Calculated properties

As measured, CoNaCs2F6 (R-3m) has a = 6.23, c = 30.32 Å (powder, X-ray diffraction). DFT (PBEsol) gives rhombohedral CoNaCs2F6 (No. 166) an a of 6.215 Å, a lattice parameter c of 30.14 Å, a theoretical density of 4.562 g/cm^3, a mean distance to the closest neighbouring atom of 2.199 Å and a mean nearest-neighbour (NN) distance of sodium for a coordination number of 6 of 2.294 Å.
DFT (PBEsol) predicts that Al_Ti in a sheet of TiS2 (titanium disulfide) (x_Al = 8.33%) has a work function of 6.15 eV.
PET-OMAD-S (machine-learned potential) predicts that Sn substituting for Al in Al2Cu (P-3m1) (under +2% of biaxial strain in the (0001) plane ({111} on the underlying cubic axes), 1 in 18) has a ΔE_sub of 0.54 eV.
r²SCAN+D3(BJ) predicts that a two-dimensional structure of monoclinic TiHf2S6 (No. 12) (2 monolayers) has a cleavage energy Ecl of 0.37 J m⁻².
MACE-MPA-0 (machine-learned potential) gives HgCdTe2 (I-42d) a volume of 36.9 Å3/atom.
DFT (PBEsol) gives a neutral Ti vacancy (next to 3 Hf and 9 Ti) in HfTi2 (P-3m1) (24-atom cell) an average outward breathing displacement of the defect's nearest neighbours of -0.039 Å and a maximum change in position of a host atom of 0.116 Å.
DFT (PBE) gives Sn_Mg in tetragonal AgMg2 (No. 139) (on 1 of 18 sublattice sites) (remark: doubtful) a DOS near EF (about ±0.4 eV) of 0.281 states/eV per atom.
HSE03 gives a sheet of SnSiSSe3 (remark: doubtful) an ionization potential (IP) of 6.21 eV.